Ga2PAs (space group Cm), +1.2% biaxial strain in the (010) plane
functional: PBEsol
volume: 21.9 Å³/atom

BaSb2 (space group C2/m)
functional: PBEsol
density of states within about 0.2 eV of the Fermi level: 0.430 states/eV per atom
mean Fermi velocity: 4.860 10⁵ m/s
energy relative to the P21/m structure: 83.28 meV/atom

NaRbH2O2 (space group #6), biaxially strained by +1% in the (001) plane
functional: PBE
remark: without LO-TO splitting
highest zone-center phonon frequency: 3729 cm-1

PbGe (space group #216)
functional: LDA
volume: 30.4 Å³/atom

InGaZnO4 (IGZO) (space group #160)
functional: r2SCAN
mean electron effective mass: 0.22 m_e
experiment: InGaZnO4 (amorphous): electron mass 0.34 m_e

VZrHf2O8 (space group #65)
functional: PBEsol
density of states within about 0.4 eV of the Fermi level: 0.311 states/eV per atom
spin polarisation near the Fermi level: 98.80 %
largest spin moment on one atom: 0.806 μB

GaBP2 (space group #46)
functional: PBEsol
remark: without LO-TO splitting
highest zone-center phonon frequency: 718 cm-1

3R-MoS2 (space group R3m), +1% uniaxial strain along [0001]
functional: LDA
computed band gap: 0.74 eV

Ti (space group Fm-3m), -0.8% uniaxial strain along [110]
functional: spline MEAM (force field)
volume: 17.8 Å³/atom
experiment: unstrained Ti (P63/mmc): volume 17.66 Å³/atom (diffraction)

Sr2TiSnO6 (space group P4/mmm), at 2 GPa
functional: PBE
computed smallest direct gap: 3.061 eV

BiTaO4 (bismuth tantalate) (space group #65), initial structure: P2/m
functional: PBE
remark: doubtful: it includes the strain energy of another functional's geometry
energy relative to the Cmmm structure: -0.04 meV/atom

AuAsSSe (space group #160), P = 3 GPa
functional: PBE0
computed smallest direct gap: 2.610 eV

SnHfO4 (space group #65), biaxially strained by -1.5% in the (001) plane
functional: PBEsol
volume: 12.1 Å³/atom

Al6Cu4IrRu (space group #10)
functional: SevenNet-0 (machine-learned potential)
volume: 14.3 Å³/atom

BaBrI (space group #216), P = 4 GPa
functional: optB88-vdW
shear modulus (Hill average): 7.32 GPa
Young's modulus (Hill average): 20.74 GPa
elastic constant C11: 64.85 GPa
elastic constant C12: 29.51 GPa
elastic constant C44: 3.67 GPa

Sn (space group Fm-3m), -1.2% uniaxial strain along [111]
functional: PET-MAD-S 1.6 (machine-learned potential)
volume: 27.1 Å³/atom
experiment: unstrained Sn (I41/amd): volume 27.05 Å³/atom (diffraction)